DFT results

With r2SCAN+rVV10, we obtain for a (001)-oriented Cu3GeS4 surface in I-42m a work function Φ of 5.7 eV.

With r2SCAN, we obtain for a (110)-oriented Al3Ge2Os2Re surface in P4/mmm a work function Φ of 4.8 eV.

Calculations on a (100)-oriented AsMgPd surface in F-43m with PBEsol yield a work function Φ of 4.3 eV.

With r2SCAN, we obtain for the (02-21) surface of Sc6Sn2O in P-3m1 a work function Φ of 3.4 eV.

With r2SCAN, we obtain for a (001)-oriented GeOSc surface in P4/nmm a work function Φ of 5.0 eV.

Calculations on a (221)-oriented B4CrNd surface in Cmmm with r2SCAN yield a work function Φ of 3.7 eV.

Calculations on a (211)-oriented Fe3Pd surface in Fm-3m with r2SCAN yield a work function Φ of 4.2 eV.

With r2SCAN+rVV10, we obtain for a (111)-oriented Ag3AuMg4Sb4 surface in I-4c2 a work function Φ of 4.5 eV.

Calculations on the (111) surface of NbP2 in C2/m with r2SCAN yield a work function Φ of 4.7 eV.

With r2SCAN, we obtain for a (201)-oriented L10 CoNi surface a work function Φ of 4.7 eV.

Calculations on a (01-12)-oriented AsCsIn2Sb surface in R-3m with r2SCAN+rVV10 yield a work function Φ of 3.5 eV.

Calculations on a (110)-oriented Ga10Sn13Sr4 surface in I-43m with PBEsol yield a work function Φ of 4.0 eV.

Calculations on a (10-12)-oriented DyGaSn surface in P63/mmc with r2SCAN yield a work function Φ of 4.1 eV.

Calculations on the (100) surface of GeIrTe in P213 with r2SCAN+rVV10 yield a work function Φ of 4.9 eV.

Calculations on a (010)-oriented PtSn4 surface in Ccce with r2SCAN yield a work function Φ of 4.2 eV. In the lab, PtSn4 (orthorhombic PtSn4, Ccce) shows a work function of 4.7 eV (film, (010) face, photoemission secondary electron cut-off).

With r2SCAN, we obtain for a (10-10)-oriented Hf3N12Sc8Ta surface in P63/mmc a work function Φ of 3.9 eV.